First-principles data

formula & space group & system & functional & remark & result & measured \\
\hline
V8O15 & P-1, no. 2 & +1.5% uniaxial strain along [010] & PBEsol & - & volume 9.8 Å³/atom & unstrained V8O15 (P-1): volume 9.90 Å³/atom (diffraction) \\
Ni3Ag2Cu2 & C2/m, no. 12 & - & LDA & - & density of states within about 0.2 eV of the Fermi level 0.880 states/eV per atom; spin polarisation near the Fermi level -46.25 %; largest spin moment on one atom 0.373 μB & - \\
CrFe4Rh & F-43m, no. 216 & +2.25% biaxial strain in the (001) plane, other dimensions held & PBEsol & doubtful & net magnetic moment 0.96 μB/atom & - \\
K2PtC6N6 & P-31m, no. 162 & - & HSE06 & - & calculated smallest direct gap 7.303 eV & - \\
GeSiO4 & Fdd2, no. 43 & -1.5% uniaxial strain along [001] & HSE06 & - & calculated smallest direct gap 6.483 eV & - \\
Co3Ge2 & R-3m, no. 166 & - & PBEsol & - & lattice constant a 4.937 Å; lattice constant c 17.61 Å; density 8.630 g/cm³; mean distance to the nearest neighbour 2.381 Å & - \\
MnNi5 & P-62m, no. 189 & - & r2SCAN & - & formation energy -0.08 eV/atom & - \\
Sc4RuAu2Ga & R-3m, no. 166 & - & HSE06 & - & lowest optical phonon at the zone centre (negative if imaginary) 48.40 cm⁻¹ & - \\
CsCl-type CoSi & Pm-3m & spins alternating (111) planes & WC & - & density of states within about 0.4 eV of the Fermi level 0.908 states/eV per atom; largest spin moment on one atom 0.000 μB & - \\
Pt2Ag & I4/mmm, no. 139 & - & LDA & - & density of states within about 0.4 eV of the Fermi level 1.072 states/eV per atom & - \\
IrSnSe4 & P2/m, no. 10 & - & r2SCAN+D3(BJ) & - & density of states within about 0.2 eV of the Fermi level 0.389 states/eV per atom & - \\
In3Al3As2Sb4 & P3m1, no. 156 & - & HSE06 & - & calculated smallest direct gap 0.222 eV & - \\
Ba2Si3O8 & P2_1, no. 4 & -0.75% biaxial strain in the (001) plane & PBEsol+D3(BJ) & - & calculated band gap 4.73 eV & - \\
TiGeO4 & Cm, no. 8 & - & PBEsol & - & calculated band gap 2.49 eV & - \\
Al4B3P3As4 & R3m, no. 160 & - & MACE-MPA-0 (machine-learned potential) & - & volume 18.4 Å³/atom & - \\
Ti2Cd & P63/mmc & - & r2SCAN & - & elastic constant C13 40.57 GPa; elastic constant C33 222.4 GPa; elastic constant C44 39.62 GPa; largest spin moment on one atom 1.245 μB; Poisson's ratio (Hill average) 0.286; longitudinal speed of sound in a polycrystal 5.276 km/s & - \\
NaAuSe & Cmme, no. 67 & - & r2SCAN & - & transverse speed of sound in a polycrystal 1.018 km/s; elastic Debye temperature 115.0 K & - \\
LaYScAlO6 & R3, no. 146 & -1.5% uniaxial strain along [11-20], other dimensions held & LDA & - & energy relative to the unstrained cell 2.711 meV/atom; uniaxial stress, positive in tension -4.903 GPa & - \\
CoNi5 & P4/mmm, no. 123 & +0.5% biaxial strain in the (001) plane & HSE06 & - & net magnetic moment 1.00 μB/atom & - \\
In2Ga2P3As & Pm, no. 6 & +0.75% biaxial strain in the (001) plane & SevenNet-l3i5 (machine-learned potential) & - & energy relative to the unstrained cell 1.009 meV/atom; mean in-plane stress, positive in tension 0.884 GPa & - \\
AgAlTe2 & Amm2, no. 38 & - & MACE-MPA-0 (machine-learned potential) & without LO-TO splitting & highest zone-center phonon frequency 304 cm-1 & - \\
Hf2ZrS4Te2 & P3m1, no. 156 & - & vdW-DF-C09 & doubtful: it includes the strain energy of another functional's geometry & formation energy -1.55 eV/atom & - \\
Sr2Ca2Sn3GeN4 & Pm, no. 6 & - & rev-vdW-DF2 & - & density of states within about 0.4 eV of the Fermi level 0.202 states/eV per atom & - \\
IrNi2Cu2Al5 & P4mm & - & PET-OMat-S (machine-learned potential) & - & lowest optical phonon at the zone centre (negative if imaginary) 69.82 cm⁻¹ & - \\